First-principles data

| formula | symmetry | system | theory | remark | result | expt. |
|---|---|---|---|---|---|---|
| InAuSe | Cmme | - | PBE+D3(BJ) | doubtful: it relaxed to a cell whose proportions differ from the given one's by over 8% | theoretical band gap 0.00 eV | - |
| tin monosulfide | Pnma | ε_biax = -2.4% in the (010) plane | DFT (PBEsol) | - | lattice constant a 10.87 Å; lattice constant b 4.053 Å; lattice constant c 4.127 Å; density 5.507 g/cm³; mean distance to the nearest neighbour 2.606 Å; shortest distance from Sn to its first shell of neighbours 2.606 Å | SnS (Pnma): a = 11.19, b = 3.98, c = 4.33 Å (295 K, synchrotron powder XRD, on the paper's own axes); unstrained SnS (orthorhombic, Pnma): density 5.2 g/cm³ |
| Fe3Rh4In | Pmmm | - | DFT (PBEsol) | - | lattice constant a 3.037 Å; lattice constant b 4.275 Å; lattice constant c 8.532 Å; density 10.40 g/cm³; mean distance to the nearest neighbour 2.564 Å | - |
| GdAgAl | P21/m | - | PBE+U | - | lattice constant a 7.347 Å; lattice constant b 4.631 Å; lattice constant c 7.840 Å; β of the conventional cell 90.10 ° | - |
| Sn2SSe | R-3m | - | DFT-LDA | - | formation energy -0.43 eV per atom | - |
| TaNbO5 | Pm | +0.75% uniaxial strain along [001] | CHGNet 0.3.0+D3(BJ) (machine-learned potential) | - | volume 14.1 Å³ per atom | - |
| Mo3Pt | Pm-3m | - | PW91 | - | bulk modulus 260 GPa | - |
| TaW4Mo3 | Cmmm | - | r2SCAN meta-GGA | - | formation energy -0.04 eV per atom | - |
| SnCdO2 | P4mm | - | PBE+D3(BJ) | - | density 6.415 g/cm³; mean distance to the nearest neighbour 2.221 Å; lattice constant c 4.326 Å; mean distance from the Cd site to its 4 nearest neighbours 2.243 Å | - |
| GeSi2O6 | C2 | - | rigid-ion Morse (force field) | - | volume 13.7 Å³ per atom | - |
| HgZn7SeTe7 | Pm | +1% uniaxial deformation along [001] | DFT (PBEsol) | - | theoretical smallest direct gap 0.408 eV | - |
| LiMg2Pt | Fm-3m | ε_biax = +1% in the (001) plane | r2SCAN meta-GGA | - | volume 16.5 Å³ per atom | - |
| Zn3GeO4 | R3m | - | rev-vdW-DF2 | - | theoretical smallest direct gap 0.642 eV | - |
| GaB2As3 | Imm2 | ε_biax = +1% in the (001) plane | HSE06@PBE | - | theoretical band gap 1.17 eV | - |
| L12 VIr3 | - | at the lattice parameters of VPt3 | SCAN | - | density of states within about 0.2 eV of the Fermi level 0.494 states/eV per atom; mean Fermi velocity 5.022 10⁵ m/s | - |
| NaAgCl2 | P3m1 | - | DFT-LDA | - | mean electron effective mass 0.35 electron masses | - |
| MgZnO2 | P3m1 | +3.6% biaxial strain in the (0001) plane | DFT (PBE) | - | lattice constant a 3.419 Å; lattice constant c 4.967 Å; density 4.019 g/cm³; mean distance to the nearest neighbour 2.022 Å; shortest distance from Mg to its first shell of neighbours 2.020 Å; longest distance from Mg to its first shell of neighbours 2.024 Å | - |
| Cr2ZrTiN4 | Pmm2 | - | rSCAN | doubtful | density of states within about 0.2 eV of the Fermi level 0.254 states/eV per atom; spin polarisation near the Fermi level -48.79 %; largest spin moment on one atom 2.574 μB | - |
| KLiNb2O6 | R3 | - | DFT-LDA | - | formation energy -2.88 eV per atom | - |
| zirconium diselenide | P42/nmc | - | DFT (PBE) | - | lattice constant a 4.652 Å; lattice constant c 6.731 Å; density 5.681 g/cm³; mean distance to the nearest neighbour 2.699 Å | ZrSe2 (P-3m1): density 5.47 g/cm³ |
| zinc-blende ZnS | - | +1.2% [001]/[110] shear strain | HSE06@PBE | - | theoretical band gap 3.37 eV | ZnS (sphalerite, F-43m): band gap 3.8 eV (p-type) |
| B1 gallium nitride | - | +1.6% uniaxial deformation along [111] | DFT (PBE) | doubtful: the gap is so narrow that the bands may be inverted | mean electron effective mass 0.22 electron masses | unstrained GaN (P63mc): electron mass 0.22 m_e (300 K, experimental literature value) |
| Ta3VN4O4 | Cm | +1.5% uniaxial strain along [010] | r2SCAN meta-GGA | - | energy relative to the unstrained cell 2.430 meV/atom; uniaxial stress, positive in tension 4.211 GPa | - |
| HfTi3Si2Ge2 | Pm | -1% uniaxial deformation along [100] | DFT (PBEsol) | - | density of states within about 0.2 eV of the Fermi level 0.283 states/eV per atom; energy relative to the unstrained cell 1.381 meV/atom; uniaxial stress, positive in tension -2.535 GPa | - |